Computed values

SrLaFeRuO6 (Pc); r²SCAN; largest atomic moment: 3.74 μB; magnetisation: 0.00 T; lead of parallel spins over the best other order: -1 meV per magnetic atom
Ti2Ni (Fd-3m); r²SCAN (remark: the magnetic order is undecided); largest atomic moment: 0.10 μB; magnetisation: 0.07 T; size of the spin polarisation at Fermi level: 15 %; lead of parallel spins over the best other order: 1 meV per magnetic atom
rosiaite-type MnSb2O6; r2SCAN+U; largest atomic moment: 4.37 μB; magnetisation: 0.00 T; lead of parallel spins over the best other order: -4 meV per magnetic atom; vs observed: saturation moment per atom 0.5444 μB (powder, in a saturating field, 2.4 K, pulsed-field magnetisation up to 25 T); MnSb2O6 (P321): ordered moment 4.12 μB (for Mn, 6 K, neutron powder diffraction)
ErMn2Si2 (I4/mmm, #139); r²SCAN (remark: 4f moments left out); largest atomic moment: 2.35 μB; magnetisation: 0.00 T; size of the spin polarisation at Fermi level: 0.00 %; lead of parallel spins over the best other order: -31 meV per magnetic atom; vs observed: ordered moment 8.9 μB (for Er, 1.8 K, neutron powder diffraction)
VMnCoGa (F-43m, #216); r²SCAN; largest atomic moment: 2.23 μB; magnetisation: 0.00 T; size of the spin polarisation at Fermi level: 95 %; vs observed: VMnCoGa (alloy, Fm-3m): saturation moment per atom 0.0925 μB (5 K, magnetization)
Ba3GaO5 (Pnma); r²SCAN (remark: the magnetic order is undecided); largest atomic moment: 0.34 μB; magnetisation: 0.07 T; size of the spin polarisation at Fermi level: 100 %; lead of parallel spins over the best other order: 1 meV per magnetic atom
MnNi5 (C2/m, #12); r²SCAN; largest atomic moment: 3.52 μB; magnetisation: 1.24 T; size of the spin polarisation at Fermi level: 61 %; lead of parallel spins over the best other order: 45 meV per magnetic atom
GdTeBr (Pmmn, #59); r²SCAN; largest atomic moment: 6.98 μB; magnetisation: 0.00 T; lead of parallel spins over the best other order: -5 meV per magnetic atom